First-principles data

We ran WC on VSnS4 in No. 156 and found that its largest spin moment on one atom is 1.231 μB.

In the lab, BiFeO3 (R3c) shows an ordered moment of 3.7 μB (perovskite, for Fe, neutron diffraction). We ran MS2 on α-bismuth ferrite (remark: not the ground state) and found that its largest spin moment on one atom is 4.069 μB.

We ran PBEsol on La2CoCuSb4 in No. 115 ((001) in-plane biaxial strain of -0.75%) (remark: doubtful) and found that its largest spin moment on one atom is 0.767 μB.

When CsKCrF6 in No. 216 is calculated with LDA (remark: doubtful), the largest spin moment on one atom is 1.830 μB.

In the lab, unstrained FeF3 (rhombohedral, R-3c) shows an ordered moment of 4.45 μB (for Fe, neutron diffraction). When rhombohedral iron(III) fluoride ((0001) in-plane biaxial strain of -1.5%) is calculated with r²SCAN, the largest spin moment on one atom is 4.200 μB.

When EuMnCoAs2 in No. 119 is calculated with PBEsol, the largest spin moment on one atom is 6.670 μB.

When LiFePO4 (Pnma) is measured, the ordered moment is 3.8 μB (olivine, for Fe, neutron diffraction). When lithium iron phosphate in No. 62 is calculated with revPBE (remark: not the ground state), the largest spin moment on one atom is 3.652 μB.

In the lab, MnF2 (P42/mnm) shows an ordered moment of 5.12 μB (for Mn, neutron powder diffraction). We ran PBE+U on rutile-type manganese(II) fluoride (remark: not the ground state) and found that its largest spin moment on one atom is 4.509 μB.